Computed values

CoNiAl2 in P4/mmm, on the lattice of CoNiZn2 by PBEsol+SOC -> calculated band gap 0.00 eV
γ′-gallium(II) selenide by rev-vdW-DF2 -> volume per atom 25.0 Å3/atom; vs experiment: GaSe (P63/mmc): volume = 24.24 Å³/atom (diffraction)
cobalt monosilicide in No. 62, +1% uniaxial strain along [010], other dimensions held by SevenNet-0 (machine-learned potential) -> frequency of the lowest Γ-point optical mode (negative values denote imaginary frequencies) 122.0 cm⁻¹
intermetallic Ta3Nb3Pt2 in No. 25 by DFT (PBEsol) -> bulk modulus 233 GPa
Hf2AlC in R3m by HSE03 -> volume per atom 16.6 Å3/atom
MgCdGe2As4 in I-4, +2% uniaxial strain along [100], other dimensions held by HSE06 hybrid DFT (remark: without LO-TO splitting) -> highest phonon wavenumber at q = 0 (without LO–TO splitting) 285 cm⁻¹
NaK2I3 in P-3m1 by HSE06 hybrid DFT -> calculated min. direct gap 4.794 eV
RbCrF6 in R-3, -3.6% biaxial strain in the (0001) plane by r2SCAN meta-GGA -> lattice strain perpendicular to the (0001) planes 1.716 %
Ca2Al2Se5 (calcium aluminum selenide) in No. 164, +1.5% biaxial strain in the (0001) plane by DFT-LDA -> volume per atom 25.2 Å3/atom
Sr3TiSn2O9 (strontium titanium tin oxide) in No. 164 by r²SCAN+D3(BJ)-ATM -> hole conductivity effective mass (directional harmonic mean) 1.092 m_0, maximum zone-centre phonon frequency ω_max of the modelled cell 841.8 cm⁻¹
intermetallic TaMnIrNi in No. 47 by r2SCAN meta-GGA (remark: without LO-TO splitting) -> highest phonon wavenumber at q = 0 (without LO–TO splitting) 270 cm⁻¹
Na3In2GaO6 (sodium indium gallium oxide) in No. 162 by r2SCAN meta-GGA -> εs 11.1
W3Si4 (tungsten silicide) in No. 139 by PET-OMat-S (machine-learned potential) -> frequency of the lowest Γ-point optical mode (negative values denote imaginary frequencies) 116.4 cm⁻¹
HfNb2Si2C5 in No. 156 by SevenNet-0 (machine-learned potential) (remark: without LO-TO splitting) -> highest phonon wavenumber at q = 0 (without LO–TO splitting) 794 cm⁻¹
KAgTe (potassium silver telluride) in No. 187 by r2SCAN meta-GGA -> ρ 4.686 g/cm^3, average nearest-neighbor distance ⟨dNN⟩ 3.068 Å, lattice parameter a 4.766 Å, lattice parameter c 4.945 Å, average K-site bond length (12 nearest neighbors) 3.699 Å
Na2CsNbO4 (sodium cesium niobium oxide) in No. 121, -3% biaxial strain in the (001) plane by r2SCAN meta-GGA -> frequency of the lowest Γ-point optical mode (negative values denote imaginary frequencies) 89.86 cm⁻¹, ε∞ (isotropic average) 2.861, polarization-averaged long-wavelength refractive index 1.692, birefringence (ne − no) 0.008
Y3SnAs4 in Pm-3m by DFT (PBEsol) -> isotropic aggregate VP 4.770 km s⁻¹, transverse sound velocity vt of the polycrystalline aggregate 2.674 km s⁻¹, Debye temperature from elastic constants 307.3 K
BeTe in F-43m by MACE-MPA-0 (machine-learned potential) -> volume per atom 23.2 Å3/atom
Rb3LuBrCl5 in No. 1 by r2SCAN meta-GGA -> εs 6.5
CuRuCo4Ni4 in P2/m by PBEsol+SOC -> DOS near EF (about ±0.4 eV) 1.256 states/eV per atom, maximum local spin moment 1.653 μB, maximum magnitude of the site-projected orbital moment 0.073 μB
strontium hafnium oxide in No. 12 by r2SCAN meta-GGA -> frequency of the lowest Γ-point optical mode (negative values denote imaginary frequencies) 93.25 cm⁻¹, isotropic average of the lattice thermal conductivity tensor at room temperature 6.850 W/(m·K), lattice thermal conductivity (κxx + κyy + κzz)/3 at room temperature with one isotope per element 6.866 W/(m·K); vs experiment: SrHfO3 (orthorhombic perovskite, Pnma): thermal conductivity = 4.54 W/(m K) (ceramic, 298 K, 91% dense, laser flash)
HgP2 (mercury phosphide) in No. 33, +1.5% uniaxial strain along [001], other dimensions held by DFT (PBEsol) (remark: doubtful) -> ε∞ (isotropic average) 13.30, polarization-averaged long-wavelength refractive index 3.647
MnGa2O4 in P-3m1 by r²SCAN+rVV10 (remark: not the ground state) -> net magnetic moment μ 0.70 μ_B/atom
RbNa4AuP2 (rubidium sodium gold phosphide) in No. 166 by SCAN+rVV10 -> formation energy per atom -0.55 eV/atom